First-principles data

orthorhombic TiCoP in Pnma | r2SCAN meta-GGA | bulk modulus K: 226 GPa
monoclinic CuTaO₃ in C2/m | HSE06 hybrid DFT | calculated Eg^dir: 2.93 eV [measured: CuTaO3 (R-3c): band gap 2.23 eV (powder, diffuse reflectance)]
PrRhGe3 in I4mm, (100) surface | r2SCAN meta-GGA | surface energy: 1.00 J/m^2
bismuthinite (bismuth sulphide) | r²SCAN+rVV10 | volumetric mass density: 6.81 g cm⁻³ | formation energy with respect to competing phases: -83 meV atom⁻¹ | cohesive energy of the solid: 3.32 eV per atom [measured: density 6.81 g/cm³ (bismuthinite, mineral, from specific gravity), cohesive energy 2.89 eV per atom (heats of formation)]
tetragonal Ba₃Lu₂O₆(101) surface in I4/mmm | r2SCAN meta-GGA | surface energy: 0.75 J/m^2
tetragonal Cd₄MnTe₅ in I4̄m2 | r²SCAN+rVV10 | volumetric mass density: 5.61 g cm⁻³ | formation energy with respect to competing phases: 6 meV atom⁻¹ | cohesive energy of the solid: 2.65 eV per atom
orthorhombic LaPtSi₂ in Cmcm | r2SCAN meta-GGA | ΔEf: -1.10 eV per atom
Ti10Sn3Sb3 in P-62m, (10-12) surface | GGA-PBEsol | vacuum work function: 4.20 eV
monoclinic Sb₂(SO₃)₂(SO₄) in C2/c, (100)-oriented surface | r2SCAN meta-GGA | ionisation energy: 7.42 eV
tetragonal ZrMn₄Ni₁₅ in P4/mmm | r2SCAN meta-GGA | elastic shear modulus: 95 GPa | Young's modulus: 244 GPa
α-strontium monoaluminate | r2SCAN meta-GGA | elastic shear modulus: 49 GPa | Young's modulus: 123 GPa
orthorhombic Ta₃O₈(001) surface in Pmma | r2SCAN meta-GGA | vacuum work function: 7.18 eV
tetragonal YAgTe₂ in P4̄2₁m | HSE06 hybrid DFT | calculated Eg^dir: 1.50 eV
monoclinic Ca₂PdSi in P2₁/m | revTPSS | volume: 24.2 A^3/atom
Ag3AsS4 in I-42m | HSE06 hybrid DFT | volume: 23.1 A^3/atom [measured: Ag3AsS4 (Pmn21): volume 22.33 Å³/atom (diffraction)]
tetragonal calcium selenate in I4₁/a | HSE06 hybrid DFT | calculated bandgap: 5.82 eV